First-principles data

| formula | symmetry | functional | volume [Å³/atom] | lab value |
|---|---|---|---|---|
| Rb2ZnSiTe4 | I-42m | r²SCAN | 34.4 | - |
| rhodium vanadate | P2/c, monoclinic | r2SCAN+U | 9.9 | - |
| RbSr2Th2Ti4VO16 | P21/c | r²SCAN | 13.0 | - |
| ordered Hg$_{0.25}$Zn$_{0.75}$Te | P-43m, cubic | r²SCAN | 30.2 | - |
| Mg2WO5 | Cmcm | r²SCAN | 12.0 | - |
| SrSnTe$_2$ | R-3m, rhombohedral | r2SCAN+rVV10 | 34.9 | - |
| Na$_3$PtAg$_2$Sn$_3$ | Cmc2$_1$, orthorhombic | r²SCAN | 21.8 | - |
| NaGdI$_4$ | P2/c, monoclinic | r²SCAN | 42.5 | - |
| Y$_2$Os$_3$Si$_5$ | Pnnm, orthorhombic | r²SCAN | 16.3 | - |
| AcCo$_2$Si$_2$ | P2$_1$/c, monoclinic | r²SCAN | 17.4 | - |
| Ni$_{11}$Mn$_3$O$_{16}$ | C2/m, monoclinic | r2SCAN+U | 9.8 | - |
| PbMgIn$_4$Te$_4$I$_4$ | P3m1, trigonal | r2SCAN+rVV10 | 36.8 | - |
| Zr6Ru6OsAl | R-3 | r²SCAN | 16.8 | - |
| magnesium aluminum oxide | Cm, monoclinic | r²SCAN | 9.4 | MgAl2O4 (Fd-3m): volume = 9.45 Å³/atom (diffraction) |
| CuPt$_2$Se$_6$ | P-31m, trigonal | r2SCAN+D4 | 19.9 | - |
| Ba2BiAlO6 | Fm-3m | r²SCAN | 13.4 | - |